LiNbO3-type magnesium titanate was studied in DFT (r2SCAN), where its thermal expansion coefficient along the a axis at room temperature equals 7.9 ppm/K, its linear thermal expansion coefficient αb at room temperature equals 7.9 ppm/K and its lattice thermal expansion coefficient (1/c)(dc/dT) at room temperature equals 7.7 ppm/K. As measured, MgTiO3 (R-3) has a linear thermal expansion coefficient of 7.9 10⁻⁶/K (powder, in the basal plane, 298 to 473 K, high-temperature XRD). As measured, MgTiO3 (geikielite, R-3) has a linear thermal expansion coefficient of 12 10⁻⁶/K (along c, 298 K, 25 C value of fit over 23-1212 C, neutron diffraction).